First-principles data

ZnGeAs2 (Pna21)
functional: r2SCAN+rVV10
enthalpy of formation: -0.20 eV/atom
experimental value: ZnGeAs2 (I-42d): formation enthalpy = -73.2 kJ/mol

KAlGe (P4/nmm)
functional: r2SCAN+rVV10, for the best-conducting or the mean polarisation
lowest plasmon energy (best-conducting or mean polarization): 0.66 eV

NaCl-type LaAs
functional: r2SCAN+rVV10
mass per unit volume: 6.03 g/cm³
decomposition energy (negative if stable): -270 meV atom⁻¹
cohesive energy E_c: 5.47 eV/atom
N(E_F): 0.02 per eV per atom
experimental value: cohesive energy = 1039 kJ/mol (heats of formation)

Cs2BiH (Pnma)
functional: r²SCAN
calculated Kane energy at the minimum direct band gap: 0.00 eV
calculated absorption onset relative to the band gap: 0.26 eV

BeB2C2 (Pbcn)
functional: r²SCAN
mass per unit volume: 2.17 g/cm³
decomposition energy (negative if stable): 105 meV atom⁻¹
cohesive energy E_c: 6.33 eV/atom

Cs4HgTeF4 (P3m1)
functional: rev-vdW-DF2
calculated E_g: 0.39 eV

LiMg3 (Fm-3m)
functional: PBEsol with the coupling to phonons
γ: 3.77 mJ/(mol K²)

Sr3PdGa5 (P-62m)
functional: GGA-PBEsol
mass per unit volume: 5.47 g/cm³
N(E_F): 0.70 per eV per atom

Ra2AsBr (R-3m)
functional: HSE
calculated E_g: 1.76 eV

Hg4Sb4O5Br6 (P21/c)
functional: HSE
calculated minimum direct energy gap: 3.30 eV

LaCuSi (P-6m2)
functional: GGA-PBEsol
volume per atom: 20.6 Å³ per atom
experimental value: LaCuSi (P63/mmc): volume = 21.41 Å³/atom (diffraction)

Ba2CaAu2 (Immm)
functional: GGA-PBE
mass per unit volume: 6.64 g/cm³
decomposition energy (negative if stable): 38 meV atom⁻¹
cohesive energy E_c: 2.97 eV/atom
N(E_F): 0.95 per eV per atom

Sr2GaTaO6 (I4/m)
functional: r2SCAN+rVV10
average effective mass of the heavier carrier: 1.84 mₑ
ratio of the larger to the smaller of the average electron and hole effective masses: 1.20

Zn3Ga2Si3N8 (P-4), wavelength: 1064
functional: at 1064 nm, r2SCAN carried to HSE06's gap by Miller's rule
maximum phase-matched d_eff at 1064 nm: 0.00 pm/V
squared phase-matched non-linear coefficient over refractive index cubed at 1064 nm: 0.00 pm²/V²
d_powder(1064 nm): 2.14 pm/V
d_max at 1064 nm for E(2ω) ∥ E(ω): 2.93 pm/V

GaTeBr3Cl4 (Cm)
functional: r2SCAN+D4
pure quadrupole resonance frequency of Br-79: 250.0 MHz

ordered PtGa0.5Al1.5 (P-4m2)
functional: r2SCAN+rVV10
α_sol (flat surface): 19 %
spectrally averaged (400–700 nm) volume-normalised absorption of a small nanosphere in water: 42.2 μm² per μm³

PbCdF6 (R-3)
functional: HSE
calculated minimum direct energy gap: 4.30 eV

UB2O6 (C2)
functional: r2SCAN+rVV10
total (electronic + ionic) dielectric constant: 6.9

Li4AgCl5 (I4/mmm), temperature: 300, carriers: electrons, doping: 19
functional: r²SCAN
μ_e (AMSET, 300 K, second-best axis): 16 cm2/V·s
POP share of the total electron scattering rate at room temperature (pure crystal): 98 %
polar optical phonon scattering rate of electrons in the pure crystal at room temperature: 264.1 per ps
electron mobility at n = 10¹⁹ cm⁻³ and 300 K (AMSET): 24 cm2/V·s
σ (AMSET, n_e = 10¹⁹ cm⁻³, T = 300 K): 39 S/cm
deformation potential constant E_1 for electrons: 3.6 eV

ordered Sc0.5Al0.5N (Pmc21)
functional: r²SCAN
total magnetic moment per atom: 0.00 Bohr magnetons per atom

MgSnSeBr2 (Cmcm)
functional: r2SCAN+rVV10 with independent particles and HSE06's gap, at long wavelengths
static birefringence Δn (IPA): 0.086
independent-particle refractive index in the long-wavelength limit: 2.31

K2Cd2SnP (P4mm)
functional: r²SCAN
enthalpy of formation: -0.33 eV/atom

Nb2W3C3N2 (Amm2)
functional: r²SCAN
total magnetic moment per atom: 0.00 Bohr magnetons per atom

Pd5ZnSe (P4/mmm)
functional: GGA-PBEsol
lowest principal resistivity ρ_min at room temperature (phonon scattering only): 18.70 μΩ-cm
electrical resistivity anisotropy ratio (max/min): 1.66
phonon-limited electrical resistivity at 77 K from the Ziman formula: 5.01 μΩ-cm
relative temperature coefficient of the electron-phonon resistivity, d(ln ρ)/dT, at room temperature: 0.35 % per K
electron momentum relaxation time at room temperature (Drude model): 22.8 fs
plasma frequency (PBEsol): 2.91 eV

BiTeCl (Pmmn)
functional: HSE
calculated E_g: 0.97 eV
experimental value: BiTeCl (polar hexagonal layered, P63mc): band gap = 0.7 eV (optical spectroscopy)

FeF2 (Pbca)
functional: r²SCAN
site magnetic moment (max.): 3.42 Bohr magnetons
volume magnetization μ_0M: 0.00 T
energy of the lowest non-ferromagnetic order relative to the ferromagnetic state: -25 meV per magnetic atom
experimental value: FeF2 (P42/mnm): ordered moment = 4 μB (for Fe, 23 K); FeF2 (amorphous): saturation moment per atom = 1.3 μB (film, approximate; saturated at high field, below 21 K, magnetization)

CuAuCl4 (C2/c)
functional: r²SCAN
electron effective mass in the lightest direction: 0.78 mₑ
maximum directional electron effective mass: 2.20 mₑ
DOS effective mass of electrons m_de: 1.59 mₑ
vertical energy gap from the conduction band edge to the next band up: 0.29 eV
minimum energy separation to the next conduction band for states near the CBM: 0.05 eV
effective hole mass m_h* along the direction of smallest mass: 2.25 mₑ

Sr2CdWO6 (P21/c), temperature: 300
functional: r²SCAN
off-diagonal share of the lattice thermal conductivity at room temperature from r2SCAN Boltzmann transport: 18 %
4-phonon to total scattering rate ratio for heat-carrying modes (phonon BTE, r2SCAN, 300 K): 10 %

α-HfF4
functional: r²SCAN
remark: without LO-TO splitting
highest phonon wavenumber at q = 0 (without LO–TO splitting): 643 1/cm

Tl2BaBr4 (Pmmn)
functional: r2SCAN+rVV10
DOS effective mass of electrons m_de: 1.10 mₑ
electron effective mass in the lightest direction: 0.30 mₑ
vertical energy gap from the conduction band edge to the next band up: 0.48 eV
hole DOS mass: 2.88 mₑ
effective hole mass m_h* along the direction of smallest mass: 0.55 mₑ
energy separation between the highest and second-highest valence bands at the VBM k-point: 0.00 eV

LaSn (Cmcm)
functional: r²SCAN
r2SCAN square-wire resistivity ρ (w = 8 nm, T = 300 K): 41.9 μΩ-cm

SrNiN (P42/mmc)
functional: phonons alone in PBEsol, at 300 K
electron mean free path λ (300 K): 33.2 nm